When monoclinic AlNbO4 in C2/m (-1.2% uniaxial strain along [100]) is calculated with revPBE, the calculated min. direct gap is 3.675 eV.

When a sheet of SrPbPCl is calculated with PBE+D3, the calculated min. direct gap is 1.490 eV.

When ordered WS<sub>0.75</sub>Se<sub>1.25</sub> in P3m1, trigonal ([0001] axis strained uniaxially by +0.75%) is calculated with r2SCAN+D3(BJ), the calculated min. direct gap is 1.087 eV.

When Al3As2Sb in P3m1 (-4.5% biaxial strain in the (11-20) plane) is calculated with PBE0@PBE, the calculated min. direct gap is 1.835 eV.

When ordered Al<sub>0.5</sub>In<sub>0.5</sub>GaZnO<sub>4</sub> in Pm, monoclinic is calculated with HSE06@PBE, the calculated min. direct gap is 3.390 eV.

When PbTiO<sub>3</sub> in Amm2, orthorhombic is calculated with DFT-LDA, the calculated min. direct gap is 2.552 eV.

We ran HSE03 on ordered Mg<sub>0.2</sub>Cd<sub>0.8</sub>O in Cm, monoclinic ([010] axis strained uniaxially by +1%) and found that its calculated min. direct gap is 1.302 eV.

When Al8As7Bi in Pmm2 is calculated with HSE06@PBE, the calculated min. direct gap is 1.272 eV.

We ran r2SCAN+rVV10 on SnPtS<sub>2</sub>Se<sub>2</sub> in P2/m, monoclinic and found that its calculated min. direct gap is 0.835 eV.

We ran HSE on zinc-blende SiGe in F-43m and found that its calculated min. direct gap is 2.594 eV.

We ran PBE+D3 on BaCO<sub>3</sub> in R3m, rhombohedral and found that its calculated min. direct gap is 4.777 eV.

When ordered Ba<sub>0.5</sub>Ca<sub>0.5</sub>TiO<sub>3</sub> in Pm, monoclinic (under an applied pressure of 4 GPa) is calculated with r²SCAN, the calculated min. direct gap is 2.568 eV.

When AgHF<sub>2</sub> in R-3m, rhombohedral is calculated with RPBE, the calculated min. direct gap is 2.140 eV.

When a sheet of PbBi<sub>2</sub>Se<sub>4</sub> (uniaxial strain of +2% in the sheet plane, transverse to the shortest primitive vector) is calculated with HSE06@PBE, the calculated min. direct gap is 1.527 eV.

When Sn<sub>3</sub>Ge<sub>3</sub>SeS<sub>2</sub>Te<sub>3</sub> in Cm, monoclinic is calculated with rVV10, the calculated min. direct gap is 0.515 eV.

Measurements on Ba0.5Sr0.5TiO3 (alloy, Pm-3m) find a smallest direct gap of 3.96 eV (film, optical transmittance). We ran PBE0 on ordered Ba<sub>0.5</sub>Sr<sub>0.5</sub>TiO<sub>3</sub> in P4/mmm, tetragonal ([001] axis strained uniaxially by -0.5%) and found that its calculated min. direct gap is 4.232 eV.

We ran HSE on Sc<sub>2</sub>Al<sub>3</sub>BN<sub>6</sub> in P3m1, trigonal (using the Ga<sub>2</sub>Al<sub>3</sub>BN<sub>6</sub> cell parameters) and found that its calculated min. direct gap is 3.302 eV.

We ran PBE+D3 on ordered InP<sub>0.875</sub>As<sub>0.125</sub> in Cm, monoclinic and found that its calculated min. direct gap is 0.578 eV.

We ran HSEsol on ordered Ta<sub>0.25</sub>Nb<sub>0.75</sub>P in C2, monoclinic ((001) plane strained biaxially by -1.5%) (remark: doubtful: the step to a band edge, which was taken from another method's bands, may not hold here) and found that its calculated min. direct gap is 0.256 eV.

We ran GW (G₀W₀@PBEsol) on Ga4P3As in Amm2 and found that its calculated min. direct gap is 1.828 eV.

We ran PBE0 on Pb4S3Se in R-3m (-1% biaxial strain in the (0001) plane) and found that its calculated min. direct gap is 1.211 eV.

We ran PBE0@PBE on Si3CO8 in C2 (-0.75% biaxial strain in the (001) plane) and found that its calculated min. direct gap is 8.699 eV.

When ordered Cs<sub>2</sub>Hf<sub>0.5</sub>Ti<sub>0.5</sub>Cl<sub>6</sub> in R-3m, rhombohedral (under an applied pressure of 2 GPa) is calculated with HSEsol, the calculated min. direct gap is 3.644 eV.

We ran LDA+SOC on a sheet of ordered W<sub>0.5</sub>Mo<sub>0.5</sub>Te<sub>2</sub> (biaxially strained in plane by -2.4%) and found that its calculated min. direct gap is 0.977 eV.

Experimentally, HfO2 (phase not stated) has a smallest direct gap of 5.9 eV. When cubic HfO<sub>2</sub> in Fm-3m, cubic is calculated with GGA-PBE, the calculated min. direct gap is 3.918 eV.

When ordered SnSe<sub>0.5</sub>S<sub>1.5</sub> in R-3m, rhombohedral is calculated with HSE06@PBE, the calculated min. direct gap is 1.516 eV.

As measured, unstrained InGaO3 (β-Ga2O3 type, C2/m) has a band gap of 3.3 eV (approximate). We ran PBE0@PBE on InGaO<sub>3</sub> in Cm, monoclinic ([010] axis strained by +1.5%, remaining dimensions unchanged) and found that its calculated min. direct gap is 3.719 eV.

When unstrained LiZnN (F-43m) is measured, the band gap is 1.98 eV (photoacoustic spectroscopy). When half-Heusler LiZnN ((110) plane strained biaxially by +1.6%) is calculated with GW (G₀W₀@PBE), the calculated min. direct gap is 1.221 eV.

When ordered Sn<sub>0.5</sub>Ge<sub>0.5</sub>TiO<sub>4</sub> in P3, trigonal (under an applied pressure of 6 GPa) is calculated with GLLB-SC, the calculated min. direct gap is 6.703 eV.

We ran HSE06@PBE on SnMoS4 in P-6m2 (at 1.5 GPa) and found that its calculated min. direct gap is 1.739 eV.

When NaLaZr<sub>2</sub>O<sub>6</sub> in P4/mmm, tetragonal is calculated with HSE06@PBE, the calculated min. direct gap is 5.247 eV.

When Ge2BiSb3Te8 in Pm (+2% biaxial strain in the (001) plane, other dimensions held) is calculated with PBE0@PBE (remark: doubtful: the step to a band edge, which was taken from another method's bands, may not hold here), the calculated min. direct gap is 0.875 eV.